Simulation summary

[DD-RSH-CAM] TaBiBa2O6 (space group C2/m), +3% equibiaxial strain in (100): computed smallest valence-to-conduction band gap at the same k-point = 4.185 eV; vs measured: TaBiBa2O6 (R-3): band gap = 3.2 eV (film, 40 nm, optical absorption)
[rMS-RPBEl] BeMgSi2As4 (space group I-4): mean atomic volume = 21.7 Å³/atom
[HISS] ZnCdMgO3 (space group P-3m1): mean atomic volume = 10.5 Å³/atom
[r2SCAN] Au5Pt3 (space group R-3m) (remark: doubtful): mean density of states in a window of roughly ±0.2 eV centred on E_F = 0.421 states/eV per atom
[LDA] CdZn3Se3Te (space group Pmm2): average electron effective mass = 0.07 m_e
[PBEsol] ZrZnCu (space group P-6m2), on the lattice of ZrAuCu (remark: doubtful): electron-phonon resistivity at 300 K = 48.2 μΩ cm
[r2SCAN] BaCaIn2AsP (space group C2/m) (remark: without LO-TO splitting): highest Γ-point phonon frequency = 274 cm⁻¹
[r2SCAN+D3(BJ)] HfSn2S4Se2 (space group Cm): smallest first-neighbour distance of sulfur = 2.518 Å, distance from S to its farthest first-shell neighbor = 2.679 Å
[MACE-MPA-0 (machine-learned potential)] Ag2CuAsTe4 (space group I-4) (remark: without LO-TO splitting): highest Γ-point phonon frequency = 176 cm⁻¹
[r2SCAN+rVV10] BeInAlSe2S2 (space group C2): mean atomic volume = 22.2 Å³/atom
[GW (G₀W₀@r2SCAN)] TlPF6 (space group R-3m): computed band-gap energy = 10.10 eV
[rVV10] TiVS4 (space group P2/m), on the lattice of HfVS4: mean nearest-neighbour distance = 2.439 Å, mean bond length between the Ti site and its 6 nearest neighbours = 2.466 Å
[rSCAN] CdZn3STe3 (space group Amm2): average electron effective mass = 0.14 m_e
[HSE06] InRu2Al3 (space group P4/mmm): computed band-gap energy = 0.00 eV
[r2SCAN] GaOsZr (space group P-62m): ΔE_f = -0.62 eV atom⁻¹
[r2SCAN] VWNbC3 (space group Cm): e-ph coupling constant = 0.832, electronic mean free path at T = 300 K = 2.096 nm
[PBEsol+DMFT] cupric oxide (space group I41/a): largest persistent d-electron local moment in the paramagnet = 0.058 μB, instantaneous d-shell moment (maximum over sites) = 0.893 μB
[r2SCAN+rVV10] FeGa2Zr6N3 (space group C2/m): mean atomic volume = 15.8 Å³/atom
[r2SCAN] cubic calcium metasilicate perovskite (remark: without LO-TO splitting): highest Γ-point phonon frequency = 739 cm⁻¹
[LDA] ZrCu2P2 (space group P-3m1): mean atomic volume = 14.6 Å³/atom
[r2SCAN] Al2Ga5As4Sb3 (space group R3m), -0.5% equibiaxial strain in (10-10): c = 70.99 Å, density = 5.011 g/cm^3, mean nearest-neighbour distance = 2.499 Å, smallest first-neighbour distance of aluminum = 2.452 Å, distance from Al to its farthest first-shell neighbor = 2.662 Å, perpendicular strain ε_⊥ along the (10-10) normal = 0.313 %
[WC] ordered CaSe0.5Te0.5 (space group P4/mmm) (remark: doubtful: it includes the strain energy of another functional's geometry): ΔE_f = -1.83 eV atom⁻¹
[TASK] CdAuNiSr (space group R3m): mean density of states in a window of roughly ±0.2 eV centred on E_F = 0.369 states/eV per atom, mean Fermi velocity ⟨v_F⟩ = 6.129 10⁵ m/s
[HSE06+D3(BJ)] NbNaOCl4 (space group C2): computed smallest valence-to-conduction band gap at the same k-point = 3.697 eV
[WC] CaSnS2 (space group P4/nmm), started as P21/m: ΔE_f = -1.33 eV atom⁻¹
[SCAN+rVV10] ScZr2Ga6 (space group P6/mmm): mean density of states in a window of roughly ±0.2 eV centred on E_F = 0.338 states/eV per atom
[LDA] Co2RuGeSi2 (space group P4mm) (remark: doubtful): mean atomic volume = 11.3 Å³/atom
[PBEsol] LiHg2BSe4 (space group I-4), +3% biaxial strain in the (001) plane, other dimensions held (remark: without LO-TO splitting): highest Γ-point phonon frequency = 534 cm⁻¹
[HSE06+BSE] InCa2CsCl6 (space group R3): lowest direct exciton binding energy = 0.820 eV, photon energy of the first optically allowed exciton resonance = 4.165 eV, refractive index at 589 nm including excitonic effects = 1.969
[LDA] Sc2TeSe (space group P-6m2), +3% uniaxial strain along [0001]: mean density of states in a window of roughly ±0.2 eV centred on E_F = 0.796 states/eV per atom, mean Fermi velocity ⟨v_F⟩ = 2.995 10⁵ m/s, uniaxial stress σ (positive in tension) = 2.254 GPa
[HSEsol] AlCrCu2O4 (space group C2/m): computed band-gap energy = 3.43 eV; vs measured: AlCrCu2O4 (alloy, R-3m): smallest direct gap = 3.17 eV (film, transmittance)
[LDA] SnTa3 (space group Pm-3n), -1.5% uniaxial strain parallel to [111]: mean atomic volume = 18.0 Å³/atom; vs measured: unstrained SnTa3 (Pm-3n): volume = 18.36 Å³/atom (diffraction)